Simulation summary

compound, symmetry, case, functional, remark, result, expt.
CoIr3Ni2Si3, P3m1, -, MACE-MPA-0 (machine-learned potential), without LO-TO splitting, maximum zone-center phonon frequency (no LO-TO splitting) 367 cm⁻¹, -
MgB2I8, P-3m1, -, PBE+D3(BJ), -, ρ 4.086 g/cm^3; mean NN distance 2.313 Å; a 7.561 Å; cell length c 8.709 Å; mean distance between the I site and its first-shell neighbors 2.262 Å, -
Ag2Ni3Sn2, C2/m, biaxially strained by -3.6% in the (001) plane, DFT-PBEsol, -, a 11.30 Å; b-axis length 3.847 Å; cell length c 5.612 Å; ρ 9.182 g/cm^3; mean NN distance 2.525 Å; smallest first-neighbour distance of nickel 2.492 Å, -
MgO, Fm-3m, -, GLLB-SC, -, CBM effective mass 0.41 mₑ, -
BeGeP2, I-42d, -3% uniaxial strain along [001], SCAN, -, strain energy Es 6.908 meV per atom; σ_uniaxial (tensile > 0) -4.041 GPa, -
SrScSn2Si2, Amm2, -, DFT (LDA), -, mean atomic volume 22 Å³/atom, -
TiSiC2, P3m1, -, PET-MAD-S 1.6 (machine-learned potential), without LO-TO splitting, maximum zone-center phonon frequency (no LO-TO splitting) 785 cm⁻¹, -
delta-molybdenum mononitride, P6_3mc, biaxially strained by -2% in the (0001) plane, PET-OMAD-S (machine-learned potential), -, strain energy Es 13.64 meV per atom; mean in-plane stress σ∥ (positive = tensile) -11.42 GPa, -
CuAlAsBr, R3m, -, PBE+D2, -, calculated E_gap 0.0 eV, -
Mg2PtO4, Imma, -2.25% uniaxial strain along [001], DFT (LDA), -, largest O–ligand distance in the first coordination shell 2.076 Å; average strain perpendicular to the loading direction 0.802 %, -
TiO2, P3221, -, rSCAN, -, relative energy vs. the P3121 polymorph 0.00 meV per atom, -
ZrSiN2O, Cc, -, DFT-PBEsol, -, ΔHf -1.9 eV/atom, -
InBPSb, R3m, under 3 GPa pressure, DFT-r2SCAN, -, calculated E_gap 0.6 eV, -
Sr3ZrHfTiO9, Amm2, under 20 GPa pressure, DFT (LDA), -, mean atomic volume 12 Å³/atom, -
Y2GeSnO7, Cm, biaxially strained by -0.75% in the (010) plane, HSE06@PBE, -, calculated Eg^dir 5.105 eV, -
manganese selenide, P4/nmm, with the lattice vectors of FeSe, rev-vdW-DF2, -, mean NN distance 2.374 Å; average Mn-site bond length (8 nearest neighbors) 2.475 Å, -
Cs2ClBr, R-3m, -, PET-OMat-S+D3(BJ) (machine-learned potential), -, Hill-averaged shear modulus GH 5.64 GPa; VRH-averaged elastic modulus E 14.71 GPa; elastic stiffness coefficient c11 19.93 GPa; elastic stiffness coefficient c12 7.05 GPa; elastic stiffness coefficient c13 10.51 GPa; elastic stiffness coefficient c33 16.21 GPa, -
NiZnTi2O6, R3, uniaxial strain ε = -1% along [1-100], DFT-PBEsol, -, mean atomic volume 10 Å³/atom, -
Y3AlO6, R3, biaxially strained by +0.8% in the (0001) plane, DFT-PBEsol, -, strain energy Es 1.580 meV per atom; mean in-plane stress σ∥ (positive = tensile) 2.696 GPa, -
ZrHfMo2Si4, Pmm2, -, DFT-PBEsol, -, mean atomic volume 16 Å³/atom, -
Be3TlNiF9, P-6c2, -, PBE+U, -, mean atomic volume 14 Å³/atom, -
La2LuAlO6, P4/mmm, -, DFT-r2SCAN, -, a 4.074 Å; cell length c 7.849 Å; ρ 7.340 g/cm^3; mean NN distance 2.102 Å, -
Ga5AlN6, R3, biaxially strained by -0.8% in the (0001) plane, HSE06@PBE, -, calculated E_gap 3.6 eV, -
MgLa2TiO6, P21/c, -3% biaxial strain in the (001) plane, DFT-PBE, -, mean atomic volume 12 Å³/atom, unstrained MgLa2TiO6 (P21/c): volume 12.10 Å³/atom (diffraction)